Computed values

wolframite-type zinc tungstate (+1.2% [001] uniaxial strain) was studied in r²SCAN, where its a equals 4.656 Å, its b-axis lattice constant equals 5.699 Å, its cell parameter along the c axis equals 4.971 Å, its calculated density equals 7.885 g cm⁻³, its average nearest-neighbor distance ⟨d$_{NN}$⟩ equals 1.870 Å and its shortest W–X distance (X in the first shell) equals 1.790 Å. In experiments on ZnWO4 (P2/c), a = 4.698, b = 5.722, c = 4.928 Å (powder XRD, on the paper's own axes). In experiments on unstrained ZnWO4 (P2/c), the density is 7.87 g/cm³. InAsO$_{4}$ (indium arsenate) (Cmcm, #63) was studied in TASK, where its m$_{e}$* equals 0.34 m_e. WRu$_{2}$Ag (Cmcm, #63) was studied in LDA (remark: doubtful: it includes the strain energy of another functional's geometry), where its formation energy equals 0.35 eV per atom. Within GGA-PBEsol, Sc4Au4SnGe3 (P-43m) (remark: doubtful: the gap is so narrow that the bands may be inverted) is found to have a m$_{e}$* of 0.58 m_e. Within r²SCAN, Mn$_{3}$Fe$_{2}$RuNi$_{3}$Ga$_{3}$ (Imm2, #44) is found to have a density of states within about 0.4 eV of the Fermi energy of 0.565 states/eV per atom, a spin polarization ratio near the Fermi energy of 51.62 %, a largest normal-mode wavenumber at the simulation cell's Brillouin-zone center of 288.0 cm⁻¹, a maximum local spin moment of 3.290 Bohr magnetons and a ΔH$_{mix}$ relative to MnRuNiGa (F-43m) and MnFeNiGa (F-43m) of -3.010 meV per atom. Within r2SCAN+D3(BJ), Nb2HgCl6 (C2/m) is found to have a calculated band gap E$_{g}$ of 0.00 eV. Within MS-B86bl, FeCuS (P4/nmm, #129) is found to have a formation energy of 0.07 eV per atom. Within GGA-PBEsol, Ba2HFBr2 (P-4m2, tetragonal) is found to have a Debye temperature from elastic constants of 217.8 K.